DFT results

## Cr2Te3 (R-3)
LDA results
spin polarisation near the Fermi level: 5.82 %
largest spin moment on one atom: 2.531 μB
observed: Cr2Te3 (trigonal, Cr-deficient NiAs-type, P-31c): ordered moment 2.6 μB (for Cr, neutron diffraction)

## L10 MnGa (P4/mmm), (110) surface, 11.5 Å film
GGA-PBE results
remark: doubtful
spin polarisation near the Fermi level: -14.03 %